First-principles data

We ran vdW-DF3-opt2 on Ba₄N₂HBr [R-3m] and found that its mean electron mass is 0.75 m_e.
We ran DFT-HSE06 on LaRh₂Zn₃ [P6/mmm] (uniaxial ε_[1-100] = +2%, ε⊥ = 0) and found that its lowest optical phonon at the zone centre (negative if imaginary) is 81.71 cm⁻¹.
When Ga2Al2Te5Se [Cm] is calculated with DFT (LDA), the volume is 26.7 Å³/atom.
When LaTlSSe [R3m] is calculated with r2SCAN+SOC, the calculated band gap is 2.03 eV.
When Cs2SnBrCl3I2 [Fmm2] is calculated with vdW-DF-C09, the volume is 34.4 Å³/atom.
When FeIn [Pm-3m] is calculated with DFT-r2SCAN (remark: doubtful; without LO-TO splitting), the top optical phonon is 179 cm-1.
When cubic perovskite KTaO₃ is calculated with DFT-PBEsol (remark: without LO-TO splitting), the top optical phonon is 533 cm-1. In the lab, KTaO3 (Pm-3m) shows a highest zone-centre phonon of 546 cm⁻¹ (single crystal, 300 K, hyper-Raman scattering).
We ran DFT-PBEsol on MgBeZn₂Se₄ [R3m] and found that its mean electron mass is 0.14 m_e.
We ran DFT-r2SCAN on ScInGa₂N₄ [C2/m] and found that its energy of formation is -0.56 eV/atom.
We ran r2SCAN50 on Ba₃Sc₂Cu₂O₅S₂ [I4/mmm] (uniaxial ε_[001] = -2.25%, ε⊥ = 0) and found that its calculated band gap is 5.88 eV. As measured, unstrained Ba3Sc2Cu2O5S2 (I4/mmm) has a band gap of 3.27 eV (powder, diffuse reflectance).
We ran DFT-PBEsol on LaZrPd₂Sb₂ [P-3m1] (remark: without LO-TO splitting) and found that its top optical phonon is 183 cm-1.
We ran DFT-r2SCAN on Ge₄SSe₂Te [Cmmm] and found that its volume is 22.6 Å³/atom.
We ran DFT-PBEsol on NbRu3 [P63/mmc] and found that its energy of formation is -0.12 eV/atom.
When CSi2 [C2/m] is calculated with DFT-PBEsol, the volume is 13.1 Å³/atom.
When AgCuO2 [C2/m] is calculated with HSEsol+SOC (remark: doubtful: it includes the strain energy of another functional's geometry), the energy relative to the Pmmm structure is -65.28 meV/atom.
When Cd₄HgSSe₄ [R3m] (under biaxial strain of +0.8% in the (0001) plane) is calculated with DFT-HSE06, the calculated band gap is 0.95 eV.
When IrAl₅ [Pmmm] (under biaxial strain of +1.6% in the (010) plane) is calculated with optB88-vdW, the density of states within about 0.2 eV of the Fermi level is 0.357 states/eV per atom.
When InAl₂GaAsP₃ [Pm] is calculated with revPBE0, the calculated smallest direct gap is 2.748 eV.
When InSbCl₆ [P312] is calculated with rVV10, the elastic constant C13 is 4.12 GPa, the elastic constant C33 is 20.36 GPa, the elastic constant C44 is 3.32 GPa and the Poisson's ratio (Hill average) is 0.311.
When Be₃ZnSeTe₃ [Pm] is calculated with DFT-HSE06, the calculated smallest direct gap is 2.295 eV.
When ZnScGaSeS₂Te [P1] is calculated with MACE-MPA-0+D3(BJ) (machine-learned potential), the bulk modulus is 36 GPa.
We ran DFT-PBEsol on CsRbTe₂ [Pmc2₁] (under biaxial strain of -1% in the (001) plane) (remark: without LO-TO splitting) and found that its top optical phonon is 162 cm-1.
When LaPdSi [I41md] (+2.25% uniaxial strain along [110], other dimensions held) is calculated with OFR2, the density of states within about 0.2 eV of the Fermi level is 0.622 states/eV per atom, the energy relative to the unstrained cell is 4.356 meV/atom and the uniaxial stress, positive in tension is 2.954 GPa.
We ran PET-OMat-S (machine-learned potential) on MgCu4Al [F-43m] and found that its longitudinal speed of sound in a polycrystal is 5.317 km/s, its transverse speed of sound in a polycrystal is 2.786 km/s and its elastic Debye temperature is 387.4 K.
We ran MS1 on Pd₅Sn [C2/m] and found that its density of states within about 0.2 eV of the Fermi level is 0.589 states/eV per atom.
When Sc2Zn [I4/mmm] (on the lattice of Hf2Zn) is calculated with DFT-HSE06, the calculated band gap is 0.00 eV.
We ran ωB97X on LaZrTaO₆ [P4₂nm] and found that its calculated smallest direct gap is 9.999 eV.
When Nb11Os [Immm] (at 6 GPa) is calculated with DFT-HSE06, the volume is 16.9 Å³/atom.
When Ruddlesden-Popper Ba₂ZrO₄ [I4/mmm] (under biaxial strain of -3% in the (001) plane) is calculated with DFT-HSE06, the calculated smallest direct gap is 4.979 eV, the energy relative to the unstrained cell is 24.78 meV/atom and the mean in-plane stress, positive in tension is -8.403 GPa.
We ran mTASK on Ga₂Al₃P₂Sb₃ [R3m] and found that its mean electron mass is 0.30 m_e.
We ran PET-MAD-S 1.6 (machine-learned potential) on ZnN₆ [C2] and found that its volume is 14.4 Å³/atom.
We ran DFT-PBEsol on Mo2CrMn3 [R-3m] and found that its energy of formation is -0.05 eV/atom.